Simulation summary

Compound	Space group	System	experiment	Method	V/N [Å3/atom]
triclinic AsS$_{3}$	P1	-	-	r²SCAN+rVV10	26.0
orthorhombic lithium beryllium nitride LiBeN	Cmce	-	LiBeN (P21/c): volume = 8.58 Å³/atom (diffraction)	DFT-r2SCAN	8.7
CsTa18Nb4S4	P4/mmm, no. 123	-	-	DFT-r2SCAN	19.6
monoclinic Cu$_{2}$Cd$_{2}$Zn$_{5}$GeS$_{10}$	C2	-	-	r²SCAN+rVV10	19.9
tetragonal magnesium rhodium mercury hydride Mg$_{3}$Rh$_{4}$Hg$_{2}$H	I4/mmm	-	-	DFT-r2SCAN	14.8
hexagonal titanium rhenium nitride TiRe$_{3}$N$_{6}$	P6$_{3}$/mcm	-	-	DFT-r2SCAN	10.7
NbZn2Al	P42/mmc	-	-	DFT-r2SCAN	15.1
trigonal IrSiTe$_{3}$	P$\bar{3}$1m	-	-	r²SCAN+rVV10	27.6
rhombohedral intermetallic LiTaIr$_{3}$	R$\bar{3}$m	-	-	DFT-r2SCAN	14.8
orthorhombic Hf$_{3}$GeN	Cmcm	-	-	DFT-r2SCAN	16.1
monoclinic nickel manganese oxide NiMnO$_{3}$	C2/m	-	-	r²SCAN+U	10.3
cubic gallium selenide Ga$_{3}$Se$_{4}$	P$\bar{4}$3m	-	-	r²SCAN+rVV10	25.3
hexagonal potassium hafnium nitride KHf$_{2}$N$_{3}$	P6$_{3}$/mmc	-	-	DFT-r2SCAN	13.8
orthorhombic nickel boride Ni$_{6}$B$_{5}$	Cmcm	-	-	DFT-r2SCAN	8.2
monoclinic Ba$_{2}$BiV$_{2}$O$_{7}$(PO$_{4}$)	P2$_{1}$/c	-	-	DFT-r2SCAN	14.8
hexagonal chromium nitride CrN$_{2}$	P6$_{3}$/mmc	-	-	DFT-r2SCAN	7.8
tetragonal Ti$_{3}$CN$_{2}$	I4/mmm	-	-	DFT-r2SCAN	9.7
Nb4In2SnB2	P-6m2	-	-	r²SCAN+rVV10	17.4
tetragonal barium calcium ruthenium oxide BaCa$_{2}$Ru$_{2}$O$_{7}$	P4$_{2}$/mnm	-	-	r²SCAN+rVV10	12.7
rhombohedral protactinium cobalt telluride PaCo$_{4}$Te	R3m	-	-	DFT-r2SCAN	15.4
trigonal Ba$_{3}$Pb$_{6}$Te$_{2}$Se$_{7}$	P$\bar{3}$1m	-	-	r²SCAN+rVV10	32.5
triclinic Ca$_{7}$MgMn$_{15}$BeP$_{16}$	P1	-	-	DFT-r2SCAN	19.0
rhombohedral lead palladium zirconium oxide Pb$_{16}$PdZr$_{15}$O$_{48}$	R3	-	-	DFT-HSE06	14.4
tetragonal silver copper tantalum selenide AgCu$_{2}$TaSe$_{4}$	P$\bar{4}$2m	-	-	DFT-r2SCAN	24.7
orthorhombic molybdenum nickel silicide MoNi$_{14}$Si	Pmmm	-	-	DFT-r2SCAN	10.9
Ba2Pt2Al	Immm	-	-	DFT-r2SCAN	26.7
rhombohedral copper rhenium chloride Cu$_{2}$ReCl$_{6}$	R$\bar{3}$	-	-	r²SCAN+rVV10	21.1
orthorhombic ordered Zn$_{2}$Te$_{2.5}$S$_{0.5}$	Pmmn	no spin	-	DFT-r2SCAN	27.0
triclinic Cs$_{16}$Li$_{16}$Co$_{7}$O$_{28}$(PO$_{4}$)	P1	-	-	r²SCAN+U	16.5
monoclinic copper ruthenium bromide CuRu$_{2}$Br$_{6}$	Cm	-	-	DFT-r2SCAN	24.1
trigonal Mg$_{2}$BeAsBr$_{3}$	P$\bar{3}$m1	-	-	DFT-r2SCAN	23.4
monoclinic tantalum nickel arsenide Ta$_{2}$NiAs	P2$_{1}$/m	-	-	DFT-r2SCAN	15.1